PET-MAD-S 1.6 (machine-learned potential) run on Ge5N8Sn (I-4, no. 82) finished: shear modulus (Hill average) = 93.83 GPa, Young's modulus (Hill average) = 241.2 GPa, elastic constant C11 = 262.3 GPa, elastic constant C12 = 152.7 GPa, elastic constant C13 = 151.5 GPa, elastic constant C33 = 248.6 GPa
GGA-PBEsol run on GaLaO3 (I4/mcm, no. 140) finished: energy relative to the Pm-3m structure = -45.01 meV/atom
r2SCAN+rVV10 run on OSnYb3 (Pm-3m, no. 221) finished: bulk modulus = 73 GPa
PET-OMat-S (machine-learned potential) run on GaPb3 (Fm-3m, no. 225) finished: lowest optical phonon at the zone centre (negative if imaginary) = 51.01 cm⁻¹
GGA-PBE run on F4MgSr (Cmc2_1, no. 36) finished: longest distance from Sr to its first shell of neighbours = 2.982 Å
PET-MAD-S 1.6 (machine-learned potential) run on MoNbSi4Ti2 (Pmm2, no. 25) (remark: doubtful: it relaxed to a cell whose proportions differ from the given one's by over 8%) finished: volume = 14.9 Å³ per atom
r2SCAN meta-GGA run on Li9Si4 (P63/mmc) (remark: doubtful: it includes the strain energy of another functional's geometry) finished: energy of formation = -0.26 eV per atom
r2SCAN meta-GGA run on Nb2O5 (P2/m) finished: volume = 13.8 Å³ per atom [measured: Nb2O5 (C2/c): volume = 11.91 Å³/atom (diffraction)]